Calculated properties

Task: estimate the DFT-PBE result for HfTiGeSi3(100) (C2) (slab thickness = 6.4 Å) (remark: doubtful: it includes the strain energy of another functional's geometry).
Answer: surface energy per unit area 1.7 J m⁻²

Task: estimate the r²SCAN0 result for titanium orthosilicate (TiSiO4) (P2).
Answer: calculated width of the largest electronic gap close to EF 6.705 eV and calculated highest occupied to lowest unoccupied eigenvalue gap 6.705 eV

Task: estimate the PET-MAD-S 1.6 (machine-learned potential) result for the (11-20) surface of RuIr (R-3m) (4.0 Å film).
Answer: surface energy per unit area 3.1 J m⁻²

Q: What does DFT-PBE give for Rb2LiFeF6 (P-3m1)?
A: The bulk modulus is 23 GPa.

Task: estimate the DFT-PBEsol result for the (11-20) surface of Ga2NAs (P3m1) (3.6 Å film).
Answer: mean nearest-neighbour distance 2.040 Å, slab thickness d between the centres of the outermost atoms 2.917 Å and min. internuclear distance 1.829 Å

Q: What does DFT-PBEsol give for calcium chloride (CaCl2) (Fm-3m)?
A: The highest Gamma-point phonon wavenumber of the calculated cell is 227.1 1/cm.

Q: What does rev-vdW-DF2 give for IrNiGeSi(010) (Pmc2_1) (slab thickness = 17.8 Å)?
A: The work function φ is 5.1 eV.

Task: estimate the DFT-PBE result for S substituting for As (SAs) (site 1 of 2) in In4As3P (P-42m) (doped with 16.7% sulfur and biaxially strained by +1.6% in the (001) plane).
Answer: lattice parameter a 6.231 Å, c 6.008 Å, average distance from the dopant site to its 4 nearest neighbors 2.713 Å and volume change per atom 0.280 %

Q: What does hybrid DFT (HSE06) give for rock-salt calcium telluride(001) (Fm-3m) (slab thickness = 12.6 Å)?
A: The E_vac − E_CBM is 2.6 eV.
As measured, CaTe (Fm-3m) has an electron affinity of 3.53 eV (temperature dependence of conductivity and thermionic emission).

Q: What does DFT-PBEsol give for the neutral Si vacancy (VSi) in beta-cristobalite silicon dioxide (I-42d) (24-atom cell, O-rich growth conditions)?
A: The ΔEf is 8.0 eV.

Task: estimate the DFT-PBE result for a neutral Si-on-Ge antisite (SiGe) (site 4 of 4) in Ge4Si (P-1) (30 atoms/cell).
Answer: average outward displacement of the defect's nearest neighbors -0.045 Å and maximum displacement of a host atom from its unrelaxed position 0.046 Å

Q: What does DFT (r2SCAN) give for a (001) thin film of germania (GeO2) (thickness ~9 Å, Te replacing the outermost O atoms)?
A: The work function φ is 5.9 eV.